Simulation summary

compound; symmetry; system; functional; result; experimental value
Mo4S6SeTe; #6; -; PBE+D3(BJ); orientationally averaged effective hole mass (harmonic average) 0.876 mₑ; -
WMo2N3; #36; P = 7.5 GPa; PET-MAD-S 1.6 (machine-learned potential); average volume per atom 9.8 Å³ per atom; -
Fe2Ni; #164; -; DFT-PBE; "theoretical density 8.159 g/cm3; a-axis lattice constant 2.528 Å; cell parameter along the c axis 6.264 Å; closest interatomic contact involving nickel 2.521 Å"; -
Ge3Si2C; Imm2; -; DFT (LDA); "a-axis lattice constant 3.647 Å; lattice constant b 10.91 Å; cell parameter along the c axis 5.159 Å; theoretical density 4.628 g/cm3; mean nearest-neighbor separation 2.069 Å; smallest first-neighbour distance of carbon 1.874 Å"; -
B2 RuZr; -; -; DFT (LDA); average volume per atom 16.4 Å³ per atom; volume = 17.16 Å³/atom (diffraction)
SnGeSe2; #26; (001)-plane biaxial strain: +0.5%; HSE06@PBE; calculated VBM–CBM gap 1.15 eV; -
Ta5MoC3N3; #156; -; DFT (LDA); average DOS within approximately ±0.4 eV of the Fermi level 0.346 states/eV per atom; -
CoCrO4; Cmcm; +1.6% biaxial strain in the (010) plane; DFT-PBE; magnetic moment per atom 0.50 μB per atom; -
Ge2BiSbTe5; #8; (010)-plane biaxial strain: +3%; DFT-PBE; "a-axis lattice constant 14.19 Å; lattice constant b 6.147 Å; cell parameter along the c axis 10.02 Å; theoretical density 5.877 g/cm3; mean nearest-neighbor separation 2.842 Å; smallest first-neighbour distance of tellurium 2.717 Å"; -
Al2PSb; #160; (0001)-plane biaxial strain: -1%; GW (G0W0@PBE); calculated minimum direct band gap 1.189 eV; -
LiAg3; #139; -; DFT-PBE; "theoretical density 8.024 g/cm3; mean nearest-neighbor separation 2.884 Å; a-axis lattice constant 4.078 Å; cell parameter along the c axis 8.227 Å; average Ag-site bond length (12 nearest neighbors) 2.892 Å"; -
TiTaMo6; #123; P = 3 GPa; PET-MAD-S 1.6 (machine-learned potential); average volume per atom 15.7 Å³ per atom; -